| Crystal | Symmetry | Functional | Cell volume per atom [Å³/atom] | measured |
|---|---|---|---|---|
| CoCu3 | Pmmm | PET-OMat-S (machine-learned potential) | 11.6 | - |
| Ni2CuTe4 | Fd-3m | DFT-PBEsol | 22.1 | - |
| Cd3SeTe2 | P3m1 | PET-MAD-S 1.6 (machine-learned potential) | 33.1 | - |
| TiS2 (titanium disulphide) | I-42d | DFT-PBEsol | 24.2 | TiS2 (C2/m): volume 39.12 Å³/atom (diffraction) |